DFT results

crystal; space group; case; method; atomic volume [Å3/atom]; lab value
rhombohedral Ca3MgC4N8; R-3m; -; DFT-HSE06; 13.6; -
monoclinic Ge3SSeTe; Cm; -; DFT-PBEsol; 22.5; -
triclinic AgHg2GaSe2S2; P1; -; PET-OMAD-S (machine-learned potential); 24.7; -
trigonal CsInBiH; P3m1; -; rev-vdW-DF2; 33.2; -
C5FeTe5; C2/c; -; r2SCAN+rVV10; 27.5; -
rhombohedral CaAl2As2; R-3m; -; r2SCAN-L; 23.1; -
sphalerite (zinc(II) sulfide); -; -; PET-OMAD-S (machine-learned potential); 19.2; volume = 20.51 Å³/atom (diffraction)
tetragonal MnCo4Pd4; I4/mmm; -; DFT-PBEsol; 12.8; -
hexagonal Lu3O8; P-62m; -; DFT-HSE06; 14.5; -
LiGaSnSe4; C2; -; DFT-HSE06; 26.9; -
YAuOS; Cmme; +2% biaxial strain in the (001) plane; DFT-r2SCAN; 18.0; -
orthorhombic CBr2Se4; Pna21; -; r2SCAN+D3(BJ); 27.0; volume = 26.82 Å³/atom (diffraction)
NbSi; Cmmm; -; LAK; 16.1; -
rhombohedral Hf2Mn3Fe; R-3m; biaxial ε∥ = +1.5%, (10-10) plane; DFT-PBEsol; 13.8; -
monoclinic In2AlB2N5; Cm; -; DFT-r2SCAN; 10.0; -
orthorhombic Nb2Ru2GeSi; Pmc21; -; DFT-r2SCAN; 15.1; -